HSE06 predicts that thortveitite-type indium germanate has a calculated band gap of 3.92 eV. Experiment gives In2Ge2O7 (C2/m) a band gap of 4.43 eV.
r2SCAN gives tetragonal CaPtAlSi2 [#107] a net spin moment of 0.00 μ_B/atom.
r²SCAN+rVV10 gives scheelite-type SrZnF4 a mass density of 4.49 g cm⁻³, a signed distance to the hull of all other phases (positive above) of 22 meV/atom and an E_coh per atom of 4.63 eV per atom.
PBE predicts that an orthorhombic BaCaSi(101) slab [#62] has a surface formation energy of 0.51 J m⁻².
HSE06 gives tetragonal RhSbO4 [#109] a calculated band gap of 2.01 eV.
r²SCAN+rVV10 predicts that trigonal HgGa3Te2 [#156] has a calculated band gap of 0.00 eV.
HSE06+D3 gives orthorhombic TlBi4O4Cl7 [#20] an atomic volume of 20.4 Å³/atom.
band alignment (HSE06, as a correction to r²SCAN) predicts that the (110) surface of Lu2Si2O7 [C2/m] (against: SiC) has a ΔE_c vs cubic SiC (HSE06) of 2.68 eV, an E_v(cubic SiC) − E_v at the HSE06 level of 1.63 eV and a lower of the electron and hole barrier heights from cubic SiC calculated with HSE06 of 1.63 eV.
r²SCAN+rVV10 predicts that a rhombohedral LuInS2(0001) slab [#166] has an ionization potential of 4.77 eV.
r2SCAN predicts that rhombohedral UHfN2 [#166] has a formation energy of -1.79 eV per atom.
r2SCAN gives hexagonal Ta2CAs [#194] an equilibrium crystal shape (ECS) elongation of 1, an equilibrium morphology flatness of 1.16, a fraction of the Wulff shape covered by the predominant {hkl} family of 60 %, a weighted surface energy γ̄ (Wulff shape) of 1.88 J m⁻², an energy of formation for a particle 5 nanometres in size of -0.454 eV per atom and a sphericity of the equilibrium crystal shape of 0.94.
PBE predicts that ScZr3 [Pm-3m] has a mass density of 5.69 g cm⁻³, a signed distance to the hull of all other phases (positive above) of 55 meV/atom, an E_coh per atom of 5.65 eV per atom and a density of states at the Fermi level of 1.55 per eV per atom.
HSE (32% exact exchange) with Kumagai-Oba charge correction predicts that the C center in Al36Ga12N48 at −2% lattice strain has a depth of the thermodynamic transition level ε(+/−) of 1.23 eV and a correlation energy U of the defect center of -0.493 eV.
r²SCAN+D4 gives β-zirconium nitride bromide a formation energy of -1.95 eV per atom.
r2SCAN predicts that a magnesium aluminum oxide spinel(110) slab [#227] has an ionization potential of 6.20 eV.
r²SCAN+rVV10 gives a chalcopyrite copper aluminum telluride(100) slab an ionization potential of 5.34 eV.
r²SCAN+rVV10 predicts that monoclinic AgNbOF4 [#5] has a mass density of 4.99 g cm⁻³ and an E_coh per atom of 5.03 eV per atom.
r2SCAN gives cubic KZnP [#198] an atomic volume of 23.8 Å³/atom. In experiments on KZnP (P63/mmc), the volume is 24.48 Å³/atom (diffraction).
r2SCAN predicts that tetragonal Na2BaAgH5 [#140] has a formation energy of -0.34 eV per atom.
PBE0 gives trigonal Cs2PtF6 (cesium hexafluoroplatinate(IV)) [#164] a calculated minimum direct band gap of 5.88 eV and a mass density of 5.39 g cm⁻³.
r²SCAN+U gives double perovskite Ba2MnMoO6 an atomic volume of 13.8 Å³/atom. As measured, Ba2MnMoO6 (Fm-3m) has a volume of 13.69 Å³/atom (diffraction).
r2SCAN gives tetragonal HfNiGa2 [#107] a net spin moment of 0.00 μ_B/atom.
r2SCAN predicts that tetragonal Hf4N5 [#87] has a net spin moment of 0.00 μ_B/atom.
r2SCAN predicts that monoclinic La2MgAl2S7 [#4] has a net spin moment of 0.00 μ_B/atom.